First-principles data

MVS run on Zn4InGaO7 [P6_3/mmc], uniaxial strain ε = +3% along [1-100] finished: computed energy gap = 1.78 eV; vs lab value: Zn4InGaO7 (amorphous): optical gap 2.85 eV (298 K, nominal target composition, film Zn content differs, Tauc plot)
DFT-PBEsol run on Ag2ZnPbS4 [I-4], (001) in-plane biaxial strain of -1% (remark: without LO-TO splitting) finished: highest Γ-point phonon frequency = 296 cm^-1
DFT-r2SCAN run on bismuth oxytelluride (Bi2O2Te) [I4/mmm] (remark: without LO-TO splitting) finished: highest Γ-point phonon frequency = 392 cm^-1
DFT-PBEsol run on BaSrNb2O6 [Fm-3m], at 7.5 GPa finished: DOS near E_F (about ±0.2 eV) = 0.224 states/eV per atom
DFT-HSE06 run on Ba2BiNbO6 [R-3], +1% biaxial strain in the (0001) plane finished: computed minimum direct band gap = 3.199 eV; vs lab value: Ba2BiNbO6 (double perovskite, R-3): smallest direct gap 3.24 eV (film, UV-vis transmission and reflection)
DFT-PBEsol run on Ti2Cr [Cmcm], (001) in-plane biaxial strain of -1% finished: volume = 14.5 Å³/atom
DFT-r2SCAN run on PbCaS2 [R-3m] finished: formation energy from the elements = -1.56 eV atom⁻¹
optB88-vdW run on Au2InGaSe4 [I-42m] finished: formation energy from the elements = -0.26 eV atom⁻¹
DFT (LDA) run on A15 trichromium silicide (remark: without LO-TO splitting) finished: highest Γ-point phonon frequency = 434 cm^-1
DFT-r2SCAN run on Nb2VRh [P4/mmm], (001) in-plane biaxial strain of +3% (remark: without LO-TO splitting) finished: highest Γ-point phonon frequency = 269 cm^-1
DFT-PBEsol run on CaAgBiO4 [I-4] finished: D_calc = 5.034 g cm⁻³, nearest-neighbor distance averaged over all atoms = 2.087 angstrom, unit-cell edge length a = 5.227 angstrom, mean distance d_avg of the 4 nearest atoms from the Bi site = 2.018 angstrom
r2SCAN+D3(BJ) run on BaO4 [P2/m] finished: frequency of the lowest Γ-point optical mode (negative values denote imaginary frequencies) = -67.13 cm^-1
DFT-HSE06 run on Pb4SSeTe2 [R3m], at a pressure of 3 GPa finished: computed minimum direct band gap = 0.817 eV
MS-PBEl run on Zr2Ru3PdSi3 [Amm2] finished: DOS near E_F (about ±0.2 eV) = 0.648 states/eV per atom
DFT-PBEsol run on L12 Ni3Ge [Pm-3m], uniaxial strain ε = +0.8% along [111] finished: frequency of the lowest Γ-point optical mode (negative values denote imaginary frequencies) = 166.3 cm^-1
PET-OMAD-S (machine-learned potential) run on CaAgBi [F-43m] finished: isotropic shear modulus μ (Hill approximation) = 23.24 GPa, VRH-averaged elastic modulus E = 59.80 GPa, second-order elastic constant C11 = 69.75 GPa, second-order elastic constant C12 = 35.25 GPa, second-order elastic constant C44 = 28.37 GPa, Poisson's ratio (Voigt–Reuss–Hill average) = 0.287